{"compound": "Cs3AsO4", "space_group": "P63", "observed": "Cs3AsO4 (Pnma): volume 23.30 Å³/atom (diffraction)", "method": "SevenNet-0 (machine-learned potential)", "cell volume per atom [Å3/atom]": 31.2}
{"compound": "AlW3", "space_group": "P4/mmm", "method": "OFR2", "cell volume per atom [Å3/atom]": 15.4}
{"compound": "ordered Ga0.6Al0.4N", "space_group": "I-4m2", "method": "PBEsol", "cell volume per atom [Å3/atom]": 11.0}
{"compound": "TaIrCu2", "space_group": "I4/mmm", "method": "r²SCAN", "cell volume per atom [Å3/atom]": 13.8}
{"compound": "CsBi2F7", "space_group": "Cmmm", "system": "[001] axis strained uniaxially by +1.5%", "method": "PET-MAD-S 1.6 (machine-learned potential)", "cell volume per atom [Å3/atom]": 19.9}
{"compound": "Zn2SnO4", "space_group": "I41/amd", "system": "at 9 GPa", "method": "rigid-ion Morse (force field)", "cell volume per atom [Å3/atom]": 9.8}
{"compound": "TiNb2Ru3", "space_group": "P4/mmm", "method": "r²SCAN", "cell volume per atom [Å3/atom]": 15.3}
{"compound": "MgZn3Hg2S5Se", "space_group": "Cm", "method": "r2SCAN+rVV10", "cell volume per atom [Å3/atom]": 22.2}
{"compound": "FeGa", "space_group": "P6/mmm", "observed": "FeGa (R-3m): volume 13.33 Å³/atom (diffraction)", "method": "HSE06", "cell volume per atom [Å3/atom]": 15.8}
{"compound": "LaAg2SnGe", "space_group": "I4mm", "method": "HSE06", "cell volume per atom [Å3/atom]": 22.8}
{"compound": "InCu3", "space_group": "P-6m2", "method": "PBEsol", "cell volume per atom [Å3/atom]": 14.3}
{"compound": "Na2BrCl", "space_group": "Cmmm", "method": "r²SCAN", "cell volume per atom [Å3/atom]": 33.4}